crystal; symmetry; case; functional; remark; result; experimental value
Mn₂FeCoC₄ (manganese iron cobalt carbide); No. 82; -; PBEsol; -; net magnetization 0.1 Bohr magnetons per atom; -
B20 PtAl; P213; -2.4% uniaxial strain along [001], other dimensions held; r²SCAN; -; "density of states N(E) averaged over approximately EF ± 0.2 eV 0.179 states/eV per atom; strain energy 9.000 meV per atom; longitudinal stress in uniaxial tension (+) or compression (−) -8.570 GPa"; -
Mg₃TiRh₄ intermetallic; No. 123; +2.4% [001] uniaxial strain; LAK; -; density of states N(E) averaged over approximately EF ± 0.2 eV 0.346 states/eV per atom; -
Ge₂Mn₆P; No. 189; ferromagnetic; LDA; -; calculated E_gap 0.0 eV; -
ordered Sn₀.₅₆₂₅Si₀.₄₃₇₅; No. 156; biaxially strained by +0.75% in the (0001) plane; GFN1-xTB (tight binding); -; "strain energy 0.509 meV per atom; mean in-plane stress σ∥ (positive = tensile) 0.539 GPa"; -
yttrium fluoroselenide; No. 194; -; EV93; -; calculated E_gap 2.2 eV; -
TiNbSi₄ (titanium niobium silicide); No. 22; -1.2% [010] uniaxial strain; r²SCAN; -; "lattice parameter a 4.804 Å; cell length b 8.220 Å; lattice constant c 8.596 Å; mass per unit volume 4.953 g/cm³; avg. NN distance rNN 2.539 Å; shortest bond length from Nb to its first coordination sphere 2.583 Å"; -
Pd3Si; Pm-3m; -; RPA@PBEsol; doubtful: it includes the strain energy of another functional's geometry; E_f -0.4 eV per atom; Pd3Si (Pnma): formation enthalpy = -252.3 kJ/mol
LiHfCoGe (lithium hafnium cobalt germanide); No. 216; cell parameters taken from LiHfIrGe; r²SCAN; -; B0 85 GPa; -
Cu2B2SSe3; C2; C2 order with 42% unlike pairs; PBEsol; doubtful: it relaxed to a cell whose proportions differ from the given one's by over 8%; calculated E_gap 1.4 eV; -
B1 thallium(I) chloride; -; -; PBEsol; -; "lattice parameter a 6.330 Å; mass per unit volume 6.281 g/cm³; avg. NN distance rNN 3.165 Å; shortest bond length from Tl to its first coordination sphere 3.165 Å; longest Tl–neighbour distance in the first coordination sphere 3.165 Å"; "density = 6.37 g/cm³ (NaCl structure); TlCl (Fm-3m): a = 6.3 Å (film)"
Hf₂PdAs₄ (hafnium palladium arsenide); No. 115; strained +2.25% in shear between [110] and [001]; r²SCAN; -; "density of states N(E) averaged over approximately EF ± 0.2 eV 0.341 states/eV per atom; strain energy 1.742 meV per atom; τ 1.336 GPa"; -
C₃H₄I₂O₂; No. 14; at a pressure of 1.5 GPa; LDA; -; average electron effective mass 3.75 m_0; -
Hf3ZrO8; P-4m2; -2% biaxial strain in the (110) plane; optB88-vdW; -; mean atomic volume 11 A^3/atom; -
TiMnAs (titanium manganese arsenide); No. 189; up-up-down magnetic order; PBEsol; doubtful: the average over energy may be far from the value at the Fermi level itself, and can even change the other way; density of states N(E) averaged over approximately EF ± 0.2 eV 0.603 states/eV per atom; -
Ti2Co3Ni2Al3; P4mm; +4.5% uniaxial strain along [100]; PBEsol; -; net magnetization 0.0 Bohr magnetons per atom; -